Simulation summary

## Cs2N2O3S3 in Pm
DFT (PBEsol) results
mean atomic volume: 23.7 Å³ per atom

## cubic LaAlO3 in Pm-3m, cubic
r2SCAN meta-GGA results
formation energy from the elements: -3.69 eV atom⁻¹
expt.: La2Al2O6 (R-3c): formation enthalpy = -3588 kJ/mol (298 K)

## In2 Lu3 N5 in C2/m, monoclinic
DFT-LDA results
mean atomic volume: 12.5 Å³ per atom

## Ag4Cu3Al in Pmm2, +3% biaxial strain in the (100) plane
r2SCAN meta-GGA results
N(E) within ~0.2 eV of EF: 0.314 states/eV per atom
energy relative to the unstrained structure: 12.41 meV/atom
average in-plane stress (tensile positive): 4.612 GPa

## Mo1 O9 W2 in P-3m1, trigonal
revPBE results
remark: doubtful: it includes the strain energy of another functional's geometry
formation energy from the elements: -1.90 eV atom⁻¹

## Al3 Cu1 Ni1 Ru3 in Amm2, orthorhombic, (001) biaxial strain, ε = +0.5%
DFT (PBEsol) results
calculated energy band gap: 0.00 eV

## Al4PSb3 in Pmm2, +1% biaxial strain in the (001) plane
PET-OMat-S (machine-learned potential) results
energy relative to the unstrained structure: 1.373 meV/atom
average in-plane stress (tensile positive): 0.811 GPa

## Al1 N3 Sc1 Y1 in P3m1, trigonal
GW (G0W0@LDA) results
calculated direct band gap: 2.482 eV

## Ba2 Hf2 Se3 Te3 in P-6m2, hexagonal, P = 3 GPa
DFT (PBE) results
mean atomic volume: 29.9 Å³ per atom

## rock salt HfN
DFT (PBEsol) results
N(E) within ~0.2 eV of EF: 0.308 states/eV per atom
Fermi-surface average of vF: 10.81 10⁵ m/s

## Ba1 Ca1 P4 Pd4 in I4/mmm, tetragonal
r2SCAN meta-GGA results
crystal density: 6.664 g/cc
average distance from each atom to its closest neighbor: 2.577 Å
cell length a: 5.984 Å
c: 10.12 Å
average nearest-neighbor distance at the 6-coordinate P site: 2.524 Å

## ilmenite-type NiTiO3, (0001) in-plane biaxial strain of +2.4%, no out-of-plane cell relaxation
DFT (PBE) results
net spin moment: 0.40 μ_B/atom
expt.: unstrained NiTiO3 (R-3): saturation moment per atom = 0.446 μB (in a saturating field, 1.5 K, pulsed-field magnetisation)

## SnSi7 in I-42m
GFN1-xTB (tight binding) results
mean atomic volume: 22.9 Å³ per atom

## Ga1 In3 Se2 Te2 in C2, monoclinic, (010) biaxial strain, ε = +0.75%
DFT (PBEsol) results
energy relative to the unstrained structure: 0.540 meV/atom
average in-plane stress (tensile positive): 0.446 GPa

## Pt1 Se2, 2D form, uniaxial strain of +1% in the sheet plane, transverse to the shortest primitive vector, no Poisson relaxation
r2SCAN meta-GGA results
E_vac − E_VBM: 5.97 eV

## C1 Nb1 Ta1 in P3m1, trigonal, ε_[1-100] = +1%, uniaxial
DFT (PBEsol) results
⟨ε⊥⟩: -0.263 %